AuAlS2 (P42/m) by TASK → theoretical band gap 4.10 eV
ZnGaInO4 (R3m), under uniaxial strain of +1.5% in the [1-100] direction by DFT-HSE06 → theoretical band gap 2.96 eV; vs lab value: unstrained ZnGaInO4 (R-3m): band gap 3.27 eV (powder, optical gap)
AgBrCl (P21/m), -1% uniaxial strain along [010] by rVV10 → theoretical band gap 0.00 eV
Zr2SiGeTeSe (Pmm2) by SG4 (remark: doubtful: it relaxed to a cell whose proportions differ from the given one's by over 8%) → theoretical band gap 0.00 eV